Within PET-MAD-S 1.6+D3(BJ) (machine-learned potential), VNIF3 [P-1, no. 2] (remark: without LO-TO splitting) is found to have a highest zone-center phonon frequency of 1116 cm⁻¹.
Within PBEsol, AuInPd2 [P4/mmm, no. 123] (remark: without LO-TO splitting) is found to have a highest zone-center phonon frequency of 172 cm⁻¹.
Within Vashishta (force field), WZ indium phosphide (ε_[1-100] = +0.75%, uniaxial) (remark: without LO-TO splitting) is found to have a highest zone-center phonon frequency of 357 cm⁻¹. Experiment gives unstrained InP (zinc blende, F-43m) a highest zone-centre phonon of 302 cm⁻¹ (confocal micro-Raman).
Within HSE06, cubic double perovskite strontium aluminum tantalate (remark: without LO-TO splitting) is found to have a highest zone-center phonon frequency of 880 cm⁻¹.
HfSi2C3 [P3m1, no. 156] was studied in r2SCAN (remark: without LO-TO splitting), where its highest zone-center phonon frequency equals 905 cm⁻¹.
Pt8B3C [P4/mmm, no. 123] was studied in MACE-MPA-0 (machine-learned potential) (remark: without LO-TO splitting), where its highest zone-center phonon frequency equals 407 cm⁻¹.
Within Vashishta (force field), silicon carbide [P3m1, no. 156] (ε_[11-20] = +1.5%, uniaxial) (remark: without LO-TO splitting) is found to have a highest zone-center phonon frequency of 1023 cm⁻¹. Measurements on unstrained SiC (3-layer polytype, F-43m) find a highest zone-centre phonon of 795 cm⁻¹ (Raman).
Within PBEsol, scandia [Pbcn, no. 60] (remark: without LO-TO splitting) is found to have a highest zone-center phonon frequency of 633 cm⁻¹. Experiment gives Sc2O3 (Ia-3) a highest zone-centre phonon of 669 cm⁻¹ (powder, Raman).